Compound  Space group  Case  Theory  Remark  V/N [Å³ per atom]  lab value
rhombohedral Cd₃MnSe₄  #160  -  HSE12s  not the ground state  28  -
tetragonal Ti₂W₂C₃  #139  -  r²SCAN  -  11  -
Ba2AgAsO6  I4/m  -  SevenNet-l3i5 (machine-learned potential)  doubtful: it relaxed to a cell whose proportions differ from the given one's by over 8%  14  -
monoclinic LaAlTe₂  #6  under uniaxial strain of -2.4% in the [001] direction  HSE06  -  29  -
YGa3Al2  P-3m1  -  WC  -  18  -
Heusler TaRu₂Al  #225  -  BEEF-vdW  -  15  -
MgCd3SeTe3  P3m1  -1.5% uniaxial strain along [11-20]  HSE06  -  33  -
Heusler Co₂MnGa  -  under uniaxial strain of +3% in the [111] direction  PET-OMat-S (machine-learned potential)  -  12  -
tetragonal Ca₂LaLu  #99  -  r²SCAN  -  38  -
tetragonal Mn₂PtGe  #123  under uniaxial strain of -3.6% in the [100] direction  HSE06  -  15  -
trigonal Ni₂AuSn₂  #156  -  HSE06  -  17  -
monoclinic BaSrPtO₃  #12  -  HSE06  -  16  -
rhombohedral Zr₂IrCo₃  #166  -  HISS  -  14  -
rhombohedral KBr₃  #166  -  r²SCAN  -  47  -
MgZnSi2As4  I-4  -  LDA  -  22  -
orthorhombic Ni₂CuIn  #47  -  r²SCAN  -  13  -
rhombohedral In₃Al₂P₂Sb₃  #160  under uniaxial strain of +1.5% in the [11̄00] direction  PET-OMat-S (machine-learned potential)  -  30  -
orthorhombic Cd₂HgS₂Te  #44  +1.5% equibiaxial strain in (010)  Stillinger-Weber (force field)  -  28  -
rhombohedral BeZnSTe  #160  -  mBEEF  -  21  -
h-BN  -  -  LDA  -  8  volume 9.04 Å³/atom (diffraction)
hexagonal CaNi₃Zn₂  #191  -  r²SCAN  -  15  -
xenotime YPO4  I41/amd  -  GGA-PBEsol  -  12  volume 11.94 Å³/atom (diffraction)
rhombohedral NaLuPo₂  #166  -  MS0  -  32  -
CsAuCdSe2  Cmme  +0.75% biaxial strain in the (001) plane  PET-OMAD-S (machine-learned potential)  -  30  -